First-principles data

When KNaSe (Pnma) is measured, the volume is 28.00 Å³/atom (diffraction). With GGA-PBEsol, we obtain for rhombohedral KNaSe (space group R-3m, rhombohedral) a cell volume per atom of 33.6 Å3/atom. Calculations on tetragonal Hf2SrCa2O7 (space group I4/mmm, tetragonal) with GGA-PBEsol yield a minimum optical phonon frequency ω_min at the Γ point (imaginary modes negative) of -117.2 cm-1, a one-third of the trace of the high-frequency dielectric tensor of 4.294, an orientationally averaged refractive index in the long-wavelength limit of 2.072 and a Δn (ne − no) of 0.032. With GGA-PBEsol, we obtain for orthorhombic Co2MgCa2 (space group Immm, orthorhombic) a minimum optical phonon frequency ω_min at the Γ point (imaginary modes negative) of 119.9 cm-1. With rVV10, we obtain for monoclinic Sc3Br2ClI6 (space group Cm, monoclinic) a polycrystalline shear modulus in the Voigt-Reuss-Hill approximation of 3.48 GPa, a Hill-averaged Young's modulus of 9.35 GPa, a frequency of the highest optical mode at Γ in the computed cell of 409.6 cm-1, a mixing enthalpy with respect to Cm ScBrI2 and Cm ScClI2 of 0.132 meV/atom and a polycrystalline Poisson's ratio ν (Hill average) of 0.345.